{"compound": "CaI2", "space_group": "Pnnm", "method": "DFT (PBEsol)", "volume [Å³ per atom]": 39.9}
{"compound": "CLi2S3", "space_group": "C2/c", "method": "DFT (PBE)", "volume [Å³ per atom]": 20.6}
{"compound": "In2TeSe", "space_group": "P63mc", "method": "r2SCAN+D3(BJ)", "volume [Å³ per atom]": 32.8}
{"compound": "AlGaO6V2", "space_group": "R3", "method": "DFT (PBEsol)", "volume [Å³ per atom]": 9.5}
{"compound": "LiNOSn", "space_group": "Pca21", "method": "MACE-MPA-0 (machine-learned potential)", "volume [Å³ per atom]": 13.5}
{"compound": "MoP", "space_group": "P-6m2", "method": "DFT (PBEsol)", "volume [Å³ per atom]": 14.2, "lab value": "volume 14.35 Å³/atom (diffraction)"}
{"compound": "Nb4C3", "space_group": "R3m", "method": "MEAM (force field)", "volume [Å³ per atom]": 12.9}
{"compound": "AlLaO6ScY", "space_group": "R3", "method": "DFT (PBE)", "volume [Å³ per atom]": 12.0}
{"compound": "CFO3RbSr", "space_group": "P-6m2", "method": "DFT (PBEsol)", "volume [Å³ per atom]": 16.4, "lab value": "volume 16.65 Å³/atom (293 K, diffraction)"}
{"compound": "scandium orthoaluminate", "space_group": "R-3", "method": "SevenNet-0 (machine-learned potential)", "volume [Å³ per atom]": 10.3, "lab value": "ScAlO3 (Pnma): volume 9.30 Å³/atom (283 K, diffraction)"}
{"compound": "Ru3Sc2Ti", "space_group": "P-3m1", "method": "PET-OMat-S (machine-learned potential)", "volume [Å³ per atom]": 15.8}
{"compound": "Ge3N8SiSn2", "space_group": "Pm", "method": "PET-OMat-S+D3(BJ) (machine-learned potential)", "volume [Å³ per atom]": 13.3}
{"compound": "L12 Ni3Pd", "space_group": "Pm-3m", "method": "DFT (PBE)", "volume [Å³ per atom]": 12.1}
{"compound": "GeO4Ti", "space_group": "P63mc", "method": "PET-MAD-S 1.6 (machine-learned potential)", "volume [Å³ per atom]": 22.5}
{"compound": "TaNbCl8", "space_group": "C2", "method": "PBE+D3(BJ)", "volume [Å³ per atom]": 24.1}
{"compound": "BaO6SnSrTi", "space_group": "Pmm2", "method": "SevenNet-l3i5 (machine-learned potential)", "volume [Å³ per atom]": 13.6}
{"compound": "α-cristobalite silicon(IV) oxide", "method": "DFT (PBEsol)", "volume [Å³ per atom]": 14.9, "lab value": "volume 14.27 Å³/atom (diffraction)"}
{"compound": "Pb2ZrTiO6", "space_group": "I4mm", "method": "rSCAN", "volume [Å³ per atom]": 13.5}
{"compound": "ferroelectric lithium metatantalate", "method": "DFT (PBE)", "volume [Å³ per atom]": 10.9, "lab value": "volume 10.56 Å³/atom (diffraction)"}
{"compound": "WMn2Sn", "space_group": "Fm-3m", "method": "PET-OMat-S (machine-learned potential)", "volume [Å³ per atom]": 14.2, "lab value": "volume 15.75 Å³/atom (diffraction)"}
{"compound": "C2SiZr", "space_group": "P63mc", "method": "DFT (PBEsol)", "volume [Å³ per atom]": 13.1}
{"compound": "Sr2VTaO6", "space_group": "P4/mmm", "method": "PET-OMat-S (machine-learned potential)", "volume [Å³ per atom]": 13.0}
{"compound": "AsBi7", "space_group": "R3m", "method": "PET-MAD-S 1.6 (machine-learned potential)", "volume [Å³ per atom]": 35.1}
{"compound": "CuSn3O4", "space_group": "Pmm2", "method": "r2SCAN+rVV10", "volume [Å³ per atom]": 16.8}
{"compound": "Fe2CoCu", "space_group": "Pmmm", "method": "SevenNet-0 (machine-learned potential)", "remark": "doubtful: it relaxed to a cell whose proportions differ from the given one's by over 8%", "volume [Å³ per atom]": 11.8}
{"compound": "Al2AsGa3Sb4", "space_group": "Imm2", "method": "DFT (PBEsol)", "volume [Å³ per atom]": 27.5}
{"compound": "Ba3SrZr4O12", "space_group": "Pm", "method": "rigid-ion Morse (force field)", "remark": "doubtful", "volume [Å³ per atom]": 14.7}
{"compound": "ordered AlP0.5As0.5", "space_group": "R3m", "method": "GFN1-xTB (tight binding)", "volume [Å³ per atom]": 21.4}
{"compound": "Ag2F5Na3", "space_group": "Immm", "method": "SevenNet-0 (machine-learned potential)", "volume [Å³ per atom]": 14.4}
{"compound": "N3Ti2Zr", "space_group": "Immm", "method": "PET-MAD-S 1.6 (machine-learned potential)", "volume [Å³ per atom]": 10.5}
{"compound": "In4Ga2As2PSb3", "space_group": "C2", "method": "PET-MAD-S 1.6 (machine-learned potential)", "volume [Å³ per atom]": 28.9}
{"compound": "ordered Ta0.25Nb0.75", "space_group": "Fm-3m", "method": "DFT (PBEsol)", "volume [Å³ per atom]": 17.5}